DFT results

HfZr2Co6Sn3 (No. 71) by r2SCAN+rVV10 -> mean atomic volume 15.1 Å^3/atom
KLiGeF6 (P312) by DFT (LDA) (remark: doubtful: it includes the strain energy of another functional's geometry) -> formation energy -2.95 eV/atom
perovskite CaSnO3 by DFT-r2SCAN -> wavenumber of the lowest-lying optical phonon at the Brillouin zone centre (negative if imaginary) 102.5 cm-1, average electronic part of the relative permittivity 3.935, n_avg (long-wavelength limit, mean over directions) 1.984
BaS3 (No. 113) by DFT-HSE06 -> cell length a 6.900 angstrom, unit-cell parameter c 4.206 angstrom, mass per unit volume 3.873 g cm⁻³, nearest-neighbor distance averaged over all atoms 2.348 angstrom, shortest S–X distance (X in the first shell) 2.057 angstrom, maximum first-shell S–neighbour separation r_max 2.057 angstrom [measured: a = 6.871, c = 4.168 Å (single crystal, X-ray diffraction), density 3.94 g/cm³]
Zr4AlGe (No. 97) by DFT-HSE06 -> wavenumber of the lowest-lying optical phonon at the Brillouin zone centre (negative if imaginary) 110.5 cm-1
Li6PN (No. 164), superlattice with a 2 + 2 repeat by DFT-r2SCAN -> mean atomic volume 11.7 Å^3/atom
Ga3BP3Sb (No. 156) by PET-OMAD-S (machine-learned potential) -> wavenumber of the lowest-lying optical phonon at the Brillouin zone centre (negative if imaginary) 38.87 cm-1
AgInAt4 (No. 82), (001) plane strained biaxially by +1.6%, remaining dimensions unchanged by r2SCAN0+SOC -> computed smallest direct gap 2.163 eV
YHfAu4 (No. 123) by DFT-r2SCAN -> formation energy -0.76 eV/atom
Au3Cu2Ag (No. 12) by DFT-r2SCAN -> v_t (polycrystal) 1.378 km/s, θ_D from the mean sound velocity 186.3 K
hexagonal LiO (No. 194), [0001]–[11-20] shear strain: +4.5% by DFT-r2SCAN -> ε(0) 8.9
ordered Cd0.25Zn0.75S0.25Se0.75 (No. 8) by DFT-PBEsol -> computed smallest direct gap 1.051 eV
Na2LiNbS4 (No. 111) by DFT-HSE06 -> formation energy -1.22 eV/atom
ordered Hf0.5Ti2.5In (No. 65) by DFT-PBEsol -> mean atomic volume 18.1 Å^3/atom
LuSeF (No. 129) by PET-MAD-S 1.6 (machine-learned potential) -> mean atomic volume 16.9 Å^3/atom
2H-TaSe2, uniaxial strain ε = -1.6% along [1-100] by HSE06+D3(BJ) -> mean atomic volume 20.5 Å^3/atom [measured: unstrained TaSe2 (P63/mmc): volume 21.58 Å³/atom (diffraction)]
hcp Ti, +1% isotropic strain within the (10-10) plane by DFT-r2SCAN -> room-temperature resistivity 47.7 μΩ-cm [measured: unstrained Ti (P63/mmc): resistivity 39 μΩ cm (polycrystal, 273 K, handbook value)]
SnTe2 (P-3m1) by DFT (LDA) -> mean atomic volume 29.6 Å^3/atom
SrPbMg2O2S2 (No. 156) by r2SCAN+rVV10 (remark: doubtful) -> harmonic mean of the directional hole effective masses 4.404 m₀
Cd2Hg3S3Se2 (Imm2) by DFT-HSE06 -> computed VBM–CBM gap 0.73 eV
GeSi2C2Sn (P3m1), +5.4% shear strain between [1-100] and [11-20] by DFT-PBEsol -> density of states within about 0.2 eV of the Fermi energy 0.160 states/eV per atom, ħω_p (directional average) 3.383 eV, orientationally averaged ρλ figure of merit 29.04 10⁻¹⁶ Ω m², strain energy per atom 8.004 meV atom⁻¹, shear stress σ_s 3.451 GPa
AgLiTe (No. 62) by DFT-r2SCAN -> mass per unit volume 5.705 g cm⁻³, nearest-neighbor distance averaged over all atoms 2.786 angstrom, cell length a 7.457 angstrom, cell length b 4.468 angstrom, unit-cell parameter c 8.471 angstrom, Ag-site bond length averaged over the 16 nearest neighbours 3.547 angstrom
In5N4P (No. 160), P = 10 GPa by DFT-HSE06 -> density of states within about 0.2 eV of the Fermi energy 0.057 states/eV per atom
Ti2Co2Cu (No. 71) by DFT-HSE06 -> mean atomic volume 13.0 Å^3/atom